Calculated properties

- rock-salt ZnO (Fm-3m), -0.75% biaxial strain in the (110) plane: r2SCAN volume 10 Å³ per atom [measured: unstrained ZnO (P63mc): volume = 11.80 Å³/atom (diffraction)]
- Ge2HfO8Ti (Cm, monoclinic): PBEsol volume 12 Å³ per atom